First-principles data

formula	symmetry	case	method	remark	result	expt.
Ta6Nb	C2/m	(100) surface, 15.4 Å film	HSE06 hybrid DFT	-	electronic DOS in a window of about ±0.2 eV centered on the Fermi energy 1.009 states/eV per atom	-
CuV	Pmma	-	DFT (PBEsol)	-	electronic DOS in a window of about ±0.4 eV centered on the Fermi energy 0.855 states/eV per atom	-
monoclinic YKRb$_2$F$_6$	-	V$_\text{Y}^{×}$ defect, 40-atom cell, from the pure elements	HSE06 hybrid DFT	doubtful: it includes the strain energy of another functional's geometry	E$_{form}$ 19.98 eV	-
Ru$_3$ZrHf$_2$Ge$_2$Si	Amm2	-	r²SCAN+SOC	-	electronic DOS in a window of about ±0.4 eV centered on the Fermi energy 0.417 states/eV per atom	-
Ta2Pt4Ni3	C2/m	-	PET-OMat-S (machine-learned potential)	-	ΔH$_f$ -0.56 eV/atom	-
MgB7	C2/m	-	HSE06 hybrid DFT	-	calculated max. energy gap near E$_F$ 2.160 eV; calculated HOMO-LUMO energy gap ΔE$_{HL}$ 2.160 eV	MgB7 (Imma): band gap = 1.9 eV (single crystal, UV-vis spectroscopy)
BiSn$_3$Cu$_2$Au$_2$	P3m1	(11$\bar{2}$0) facet, 6.4 Å film	DFT-LDA	doubtful: it includes the strain energy of another functional's geometry	specific surface energy 1.03 J/m2	-
SnPtRuSc	I$\bar{4}$m2	Sc$_\text{Sn}^{×}$ defect, 32-atom cell, from the pure elements	r2SCAN meta-GGA	-	E$_{form}$ -0.86 eV	-
GaNi$_3$Te$_2$	P6$_3$/mmc	-	r²SCAN+rVV10	-	electronic DOS in a window of about ±0.4 eV centered on the Fermi energy 0.577 states/eV per atom	-
Nb$_5$S$_2$	P$\bar{1}$	V$_\text{Nb}^{×}$ defect (13-fold site), 28-atom cell	HSE06 hybrid DFT	-	electronic DOS in a window of about ±0.4 eV centered on the Fermi energy 0.513 states/eV per atom	-
InPd$_3$	Pm$\bar{3}$m	Lu$_\text{In}$ defect, 1 in 8	WC	-	electronic DOS in a window of about ±0.4 eV centered on the Fermi energy 0.747 states/eV per atom	-
VNb$_4$C$_5$	C2/m	Si$_\text{C}$ defect (next to 4 Nb and 2 V), 1 in 15	HSE06 hybrid DFT	-	substitution energy 2.09 eV	-